Task: estimate the PET-OMAD-S (machine-learned potential) result for HfZrSe4 (P-4m2) (at 1 GPa) (remark: without LO-TO splitting).
Answer: highest Γ-point phonon frequency 238 1/cm

Task: estimate the PW91 result for wurtzite CdSe (remark: without LO-TO splitting).
Answer: highest Γ-point phonon frequency 176 1/cm

Task: estimate the PBEsol result for a sheet of ZrSiTe (remark: doubtful: differences from other cells or methods may come from unequal k-meshes, smearings or other settings; without LO-TO splitting).
Answer: highest Γ-point phonon frequency 335 1/cm

Q: What does optB88-vdW give for TiSiO4 (Cmmm) (remark: without LO-TO splitting)?
A: The highest Γ-point phonon frequency is 842 1/cm.

Q: What does PBEsol give for NiSi₂ (Fm-3m, cubic) (remark: without LO-TO splitting)?
A: The highest Γ-point phonon frequency is 330 1/cm.

Q: What does rigid-ion Morse (force field) give for Zn₄GeSiO₈ (I-4, tetragonal) (remark: without LO-TO splitting)?
A: The highest Γ-point phonon frequency is 897 1/cm.

Task: estimate the PBE result for La₅Sn₃ (P6₃/mcm, hexagonal) (remark: without LO-TO splitting).
Answer: highest Γ-point phonon frequency 131 1/cm

Task: estimate the r2SCAN+D3(BJ) result for WSeTe (P-3m1) (+2% biaxial strain in the (0001) plane) (remark: without LO-TO splitting).
Answer: highest Γ-point phonon frequency 279 1/cm

Q: What does PET-OMat-S (machine-learned potential) give for MnFePdNi₅ (Amm2, orthorhombic) (remark: without LO-TO splitting)?
A: The highest Γ-point phonon frequency is 276 1/cm.

Task: estimate the PBEsol result for rhombohedral GeTe (remark: without LO-TO splitting).
Answer: highest Γ-point phonon frequency 122 1/cm
Experimentally, GeTe (R3m) has a highest zone-centre phonon of 127 cm⁻¹ (rhombohedral ferroelectric, Raman scattering).

Q: What does GFN1-xTB (tight binding) give for rutile (TiO₂) (biaxial ε∥ = -3%, (001) plane) (remark: without LO-TO splitting)?
A: The highest Γ-point phonon frequency is 736 1/cm.
Experiment gives unstrained TiO2 (rutile, P42/mnm) a highest zone-centre phonon of 826 cm⁻¹ (Raman).

Task: estimate the PET-MAD-S 1.6 (machine-learned potential) result for TiWO₅ (Pmn2₁, orthorhombic) (remark: without LO-TO splitting).
Answer: highest Γ-point phonon frequency 994 1/cm

Q: What does optB88-vdW give for rock-salt HfC ([001] axis strained uniaxially by -3%) (remark: without LO-TO splitting)?
A: The highest Γ-point phonon frequency is 531 1/cm.

Task: estimate the PET-OMat-S (machine-learned potential) result for MoWO6 (P4/mmm) (+1.5% biaxial strain in the (001) plane, other dimensions held) (remark: without LO-TO splitting).
Answer: highest Γ-point phonon frequency 850 1/cm

Q: What does SevenNet-0 (machine-learned potential) give for zinc-blende NbN (remark: without LO-TO splitting)?
A: The highest Γ-point phonon frequency is 216 1/cm.

Task: estimate the optB88-vdW result for tetragonal PbTiO3 (P4mm) (remark: without LO-TO splitting).
Answer: highest Γ-point phonon frequency 620 1/cm
Experimentally, it has a highest zone-centre phonon of 626.8 cm⁻¹ (tetragonal perovskite, ceramic, 300 K, unpolarised Raman).

Task: estimate the r2SCAN result for Zn₂SSe (P3m1, trigonal) (remark: without LO-TO splitting).
Answer: highest Γ-point phonon frequency 333 1/cm

Q: What does rev-vdW-DF2 give for CdPbO₂ (P4mm, tetragonal) (remark: without LO-TO splitting)?
A: The highest Γ-point phonon frequency is 464 1/cm.

Q: What does PBE give for LuTaSe₄ (P-4m2, tetragonal) (remark: without LO-TO splitting)?
A: The highest Γ-point phonon frequency is 219 1/cm.

Task: estimate the PET-MAD-S 1.6 (machine-learned potential) result for YBi₂ (Cmce, orthorhombic) (remark: without LO-TO splitting).
Answer: highest Γ-point phonon frequency 135 1/cm

Task: estimate the rev-vdW-DF2 result for HfSSe (P2/m, monoclinic) (biaxially strained by +3% in the (100) plane, cell otherwise fixed) (remark: without LO-TO splitting).
Answer: highest Γ-point phonon frequency 296 1/cm

Task: estimate the PET-MAD-S 1.6 (machine-learned potential) result for Hg2SSe (P63mc) (remark: without LO-TO splitting).
Answer: highest Γ-point phonon frequency 246 1/cm

Q: What does PBEsol give for TiTaAl₂ (Pmmm, orthorhombic) (under 3 GPa) (remark: without LO-TO splitting)?
A: The highest Γ-point phonon frequency is 332 1/cm.

Task: estimate the PBE result for HfZrN₂ (P4/mmm, tetragonal) (under 6 GPa) (remark: without LO-TO splitting).
Answer: highest Γ-point phonon frequency 533 1/cm

Q: What does PET-OMat-S (machine-learned potential) give for Sm₂YCdZn₄ (R-3m, rhombohedral) (remark: without LO-TO splitting)?
A: The highest Γ-point phonon frequency is 158 1/cm.

Task: estimate the r2SCAN result for marcasite-type OsP₂ (Pnnm, orthorhombic) ([010] axis strained uniaxially by -0.8%) (remark: without LO-TO splitting).
Answer: highest Γ-point phonon frequency 544 1/cm

Q: What does MACE-MPA-0 (machine-learned potential) give for GeCdZn₂O₄ (Pm, monoclinic) (remark: without LO-TO splitting)?
A: The highest Γ-point phonon frequency is 550 1/cm.

Task: estimate the PET-OMat-S (machine-learned potential) result for MgAl (R-3m, rhombohedral) ([1-100] axis strained uniaxially by -3%) (remark: without LO-TO splitting).
Answer: highest Γ-point phonon frequency 286 1/cm

Q: What does SevenNet-l3i5 (machine-learned potential) give for BTaO4 (I41/amd) (remark: without LO-TO splitting)?
A: The highest Γ-point phonon frequency is 952 1/cm.

Q: What does SevenNet-0 (machine-learned potential) give for Li₂O (Pn-3m, cubic) (remark: without LO-TO splitting)?
A: The highest Γ-point phonon frequency is 728 1/cm.
Experiment gives Li2O (antifluorite, Fm-3m) a highest zone-centre phonon of 520 cm⁻¹ (powder, Raman spectroscopy).

Q: What does MACE-MPA-0 (machine-learned potential) give for La₂BiNiO₆ (P4/mmm, tetragonal) (remark: without LO-TO splitting)?
A: The highest Γ-point phonon frequency is 674 1/cm.

Task: estimate the PBE result for MgO (Pm-3n) (remark: without LO-TO splitting).
Answer: highest Γ-point phonon frequency 671 1/cm
Measurements on MgO (rocksalt, Fm-3m) find a highest zone-centre phonon of 396 cm⁻¹ (single crystal, 300 K, infrared spectroscopic ellipsometry).